Computed values

Cs3Cr2I9 (space group P63/mmc) was studied in r²SCAN+U+rVV10, where its bulk modulus B_0 equals 14 GPa. NASICON-type NaHf2(AsO4)3 was studied in DFT (r2SCAN), where its bulk modulus B_0 equals 87 GPa. RhPdGaAl (space group P4mm) was studied in DFT (r2SCAN), where its bulk modulus B_0 equals 185 GPa. DyAl3 (space group R-3m) was studied in DFT (r2SCAN), where its bulk modulus B_0 equals 79 GPa. Within DFT (r2SCAN), LaCuAl2Si (space group I4mm) is found to have a bulk modulus B_0 of 94 GPa. V2RuPt (space group C2/m) was studied in DFT (r2SCAN), where its bulk modulus B_0 equals 240 GPa. Zr4TiCu (space group P4/mmm) was studied in DFT (r2SCAN), where its bulk modulus B_0 equals 98 GPa. monoclinic CuNb2O6 (space group P21/c) was studied in DFT (r2SCAN), where its bulk modulus B_0 equals 120 GPa. Within r²SCAN+rVV10, Ba2PtP2 (space group C2/m) is found to have a bulk modulus B_0 of 62 GPa. InAsSe3S (space group P1) was studied in r²SCAN+rVV10, where its bulk modulus B_0 equals 23 GPa. NdOs2Si2 (space group I4/mmm) was studied in DFT (r2SCAN), where its bulk modulus B_0 equals 157 GPa. LaZn9Al2 (space group I41/amd) was studied in DFT (r2SCAN), where its bulk modulus B_0 equals 88 GPa. Within r²SCAN+U, pseudobrookite-type FeTi2O5 is found to have a bulk modulus B_0 of 185 GPa. BiAsO3 (space group P21/c) was studied in r²SCAN+rVV10, where its bulk modulus B_0 equals 38 GPa. Y8Ge3AsTe4 (space group R-3m) was studied in r²SCAN+rVV10, where its bulk modulus B_0 equals 69 GPa. Within DFT (r2SCAN), tetragonal Mo2B (space group I4/mcm) is found to have a bulk modulus B_0 of 305 GPa. Experimentally, Mo2B (I4/mcm) has a bulk modulus of 310 GPa (powder, XRD in a diamond anvil cell to 40 GPa).